With PBE, we obtain for LiAu₃ intermetallic (I4/mmm) (biaxially strained by +2.25% in the (001) plane) a strain component in the direction normal to (001) of -2.960 %.
Calculations on MoSiC₂ (P3m1) with PET-OMat-S (machine-learned potential) yield a softest optical mode frequency at q = 0 (negative if unstable) of 139.1 cm^-1.
With vdW-DF-C09, we obtain for CdHgSTe (P3m1) (biaxially strained by -1% in the (0001) plane) a V/N of 29.6 Å³ per atom.
With LDA, we obtain for Ni₆GeSi₂ (P-62m) a V/N of 10.7 Å³ per atom.
Calculations on germanium difluoride (P4₂/mnm) with rev-vdW-DF2 yield a ΔHf of -2.04 eV per atom. Experimentally, GeF2 (P212121) has a formation enthalpy of -157.3 kcal/mol (single crystal, 298 K, fluorine bomb calorimetry).
With MACE-MPA-0 (machine-learned potential), we obtain for WO3 (P-421m) (at 8 GPa) a relative enthalpy ΔH vs. the P4/ncc polymorph of 21.36 meV per atom.
With PBEsol, we obtain for Pb₂SSe (P4/nmm) (biaxially strained by +1.5% in the (001) plane, cell otherwise fixed) a calculated Eg of 0.26 eV. In the lab, unstrained PbS0.5Se0.5 (alloy, Fm-3m) shows a band gap of 0.33 eV (300 K).
Calculations on Ta2W3CN4 (P-6m2) (+2% biaxial strain in the (11-20) plane) with PBE yield an electronic DOS in a window of about ±0.2 eV centered on the Fermi energy of 0.392 states/eV per atom.
With MACE-MPA-0 (machine-learned potential), we obtain for GaAl₅N₃P₃ (P3m1) (remark: without LO-TO splitting) a maximum zone-center phonon frequency (no LO-TO splitting) of 714 cm^-1.
With PBEsol, we obtain for CSi₂O₆ (C2) a directional harmonic mean hole mass ⟨1/mh*⟩⁻¹ of 2.696 m₀, a Voigt–Reuss–Hill shear modulus of 61.77 GPa, a Young's modulus E in the Hill approximation of 147.2 GPa, an isotropic Poisson ratio (VRH) of 0.192 and a polycrystalline longitudinal sound velocity of 7.444 km/s.
Calculations on Ruddlesden–Popper K₂La₂Ti₃O₁₀ (biaxially strained by -0.8% in the (110) plane) with MACE-MPA-0 (machine-learned potential) yield a strain energy Es of 1.138 meV per atom and a ⟨σ∥⟩ (tension positive) of -1.723 GPa.
Calculations on Cu2ClI (P3m1) with PET-MAD-S 1.6 (machine-learned potential) yield a ΔHf of -0.39 eV per atom.